DFT results

Q: What does PBEsol give for Ba₂ZnAl (Imm2, no. 44) ((100) plane strained biaxially by -1.5%)?
A: The volume per atom is 30.0 Å³ per atom.

Task: estimate the PBEsol result for Bi₂S₂Te (I4/mmm, no. 139).
Answer: formation enthalpy -0.17 eV atom⁻¹

Q: What does BLYP give for Mn₆Ga₂C (Fm3̄m, no. 225) (remark: doubtful: it includes the strain energy of another functional's geometry)?
A: The formation enthalpy is -0.03 eV atom⁻¹.

Task: estimate the r²SCAN result for In2Cu2Hf2Se5S (Pm) (+1.5% uniaxial strain along [100]).
Answer: strain-induced change in total energy 0.409 meV/atom and stress along the uniaxial loading direction (positive for tension) 0.400 GPa

Q: What does LDA give for CuCr₂S₄ (P2/m, no. 10) (remark: doubtful: it includes the strain energy of another functional's geometry)?
A: The ΔE (vs. I41/amd phase) is 105.8 meV/atom.

Task: estimate the r²SCAN result for Ti₃Si₂O (C2/m, no. 12).
Answer: volume per atom 13.8 Å³ per atom

Q: What does PET-OMat-S (machine-learned potential) give for AgCuCd4 (C2/m)?
A: The bulk modulus is 65 GPa.

Q: What does r²SCAN+D3(BJ) give for Sb₂Si₃S₉ (P6₃/m, no. 176) ((0001) plane strained biaxially by +2%)?
A: The hole conductivity effective mass (directional harmonic mean) is 2.023 mₑ, the strain-induced change in total energy is 3.154 meV/atom and the average in-plane normal stress (+ tensile, − compressive) is 0.999 GPa.

Task: estimate the rev-vdW-DF2 result for Sb₃AsS₃ (R3̄m, no. 166) ((0001) plane strained biaxially by -1.5%).
Answer: volume per atom 24.7 Å³ per atom

Q: What does MACE-MPA-0 (machine-learned potential) give for Zn₄CoIr₇ (C2, no. 5)?
A: The bulk modulus is 228 GPa.

Q: What does BEEF-vdW give for Bi₂SbGaS₆ (R3m, no. 160) (under an applied pressure of 1.5 GPa)?
A: The hole conductivity effective mass (directional harmonic mean) is 0.617 mₑ.

Task: estimate the r²SCAN result for VCoFe₆Pt₂Ni₆ (Cm, no. 8) (remark: doubtful).
Answer: volume per atom 12.0 Å³ per atom

Task: estimate the HSE06 result for Li₃CeSb₂ (P3̄m1, no. 164) ([112̄0]–[11̄00] shear strain: +1.2%).
Answer: largest atomic spin magnetic moment 0.988 μB

Q: What does PBEsol+DMFT give for TaZr₂TiN₂ (Amm2, no. 38)?
A: The largest local d moment surviving at long times in the paramagnet is 0.064 μB, the max. d-shell μ_inst is 1.499 μB and the QP mass enhancement is 1.044.

Task: estimate the PET-OMat-S (machine-learned potential) result for La₂Ni₃ZnSb₄ (P4̄m2, no. 115).
Answer: volume per atom 21.2 Å³ per atom

Q: What does r²SCANh give for K₂SrZn₂Se₃S (P1, no. 1) (P1 atomic arrangement with 44% mixed pairs)?
A: The calculated energy gap is 2.74 eV.

Task: estimate the r²SCAN result for Sc₄Zr₂Al₂SiC (I4/mmm, no. 139).
Answer: electronic DOS in a window of about ±0.2 eV centered on the Fermi energy 0.444 states/eV per atom

Task: estimate the PET-MAD-S 1.6 (machine-learned potential) result for ordered PbSn₂Zn₀.₅Cd₀.₅Te₄ (Fmmm, no. 69).
Answer: min. optical phonon freq. at Γ (imag. as negative) -71.70 1/cm

Task: estimate the r²SCAN50 result for KAg₂PCl₆ (R3, no. 146) ((0001) plane strained biaxially by +2%).
Answer: calculated energy gap 6.84 eV

Task: estimate the r²SCAN+D3(BJ) result for C₄N₅S₃ (P1̄, no. 2).
Answer: a 4.156 Å, cell length b 8.408 Å, cell length c 9.909 Å, mass density 2.193 g/cm3, mean nearest-neighbour distance 1.427 Å and d_min(S–first shell) 1.619 Å
In experiments on C4N5S3 (P-1), a = 4.446, b = 8.407, c = 9.671 Å (single crystal, 293 K, single-crystal X-ray diffraction, on the paper's own axes).

Q: What does PET-MAD-S 1.6+D3(BJ) (machine-learned potential) give for KNbN2 (Fd-3m) (remark: without LO-TO splitting)?
A: The maximum zone-center phonon frequency (no LO-TO splitting) is 1090 1/cm.

Task: estimate the PBEsol result for SrPt₂P₂ (I4/mmm, no. 139).
Answer: calculated energy gap 0.00 eV

Task: estimate the r²SCAN result for Rh₃Zn (Imm2, no. 44) ((100) plane strained biaxially by +1.5%).
Answer: a 2.692 Å, cell length b 8.751 Å, cell length c 4.733 Å, mass density 11.14 g/cm3, mean nearest-neighbour distance 2.655 Å and d_min(Zn–first shell) 2.653 Å

Q: What does PET-MAD-S 1.6+D3(BJ) (machine-learned potential) give for B₂AsBi (R3m, no. 160) (uniaxial strain ∥ [112̄0]: +1%)?
A: The volume per atom is 17.0 Å³ per atom.